DFT results

HSE06+D3(BJ) run on TaVS4 (C2/m) finished: volume = 17.5 Å3/atom
DFT-PBEsol run on NaCaIrH6 (P42/mmc) finished: volume = 10.1 Å3/atom
DFT (r2SCAN) run on ordered Mg0.5Zn0.5O (P3m1), -3% uniaxial strain along [11-20] finished: volume = 11.7 Å3/atom
MACE-MPA-0 (machine-learned potential) run on Sc2FeGa4Sn2 (I4/mmm), +1.5% biaxial strain in the (001) plane finished: volume = 19.7 Å3/atom
DFT-PBEsol run on Mg3Pd4Ga2 (P-3m1), +1.2% biaxial strain in the (0001) plane finished: volume = 15.5 Å3/atom
r2SCAN+D3(BJ) run on P (Pa-3) finished: volume = 35.0 Å3/atom; vs lab value: P (Cmce): volume = 19.03 Å³/atom (293 K, diffraction)
DFT-PBEsol run on L12 Fe3Ge, -2% uniaxial strain along [001] finished: volume = 11.5 Å3/atom; vs lab value: unstrained Fe3Ge (P63/mmc): volume = 12.21 Å³/atom (diffraction)
DFT (LDA) run on WRe2S6 (P-6m2) finished: volume = 16.9 Å3/atom
AM05 run on Bi2SnGa (Fm-3m) finished: volume = 26.4 Å3/atom
DFT-PBEsol run on NbW4Mo5 (P4/mmm) finished: volume = 15.6 Å3/atom
DFT (r2SCAN) run on Zn2AgSc (Fm-3m) finished: volume = 16.5 Å3/atom
HSE06+D3 run on SiCl2F3I (Cmce) (remark: doubtful: it relaxed to a cell whose proportions differ from the given one's by over 8%) finished: volume = 24.0 Å3/atom
OFR2 run on PdZr3Hf3Sb2 (P-62m), +1.5% biaxial strain in the (0001) plane finished: volume = 21.4 Å3/atom
PET-MAD-S 1.6 (machine-learned potential) run on Zn3MgCsAs3 (Pmm2) finished: volume = 24.0 Å3/atom
DFT-PBEsol run on ordered HgSe0.8Te0.2 (R3m), +1.5% biaxial strain in the (0001) plane finished: volume = 30.6 Å3/atom
PBE+U run on CoCu3Mn2O6 (C2/m) finished: volume = 11.8 Å3/atom
DFT-PBEsol run on PbMo3Nb3Ge (R3) finished: volume = 16.7 Å3/atom
DFT (r2SCAN) run on Cu3Ag2Co2 (R3m) finished: volume = 13.2 Å3/atom
DFT (r2SCAN) run on Ga5Te6 (C2/m) finished: volume = 26.3 Å3/atom
SevenNet-0 (machine-learned potential) run on SnZnO3 (Amm2) finished: volume = 17.3 Å3/atom
DFT (r2SCAN) run on LaTi2B2 (I4/mmm) finished: volume = 17.2 Å3/atom
PET-OMat-S (machine-learned potential) run on CoAgCuCa2O2S2 (I-4m2) finished: volume = 15.5 Å3/atom
r2SCAN+rVV10 run on ordered MoS0.5Te1.5 (Pm) finished: volume = 24.4 Å3/atom
SCAN run on ordered In0.25Ga0.5Al0.25As (I-4) finished: volume = 24.0 Å3/atom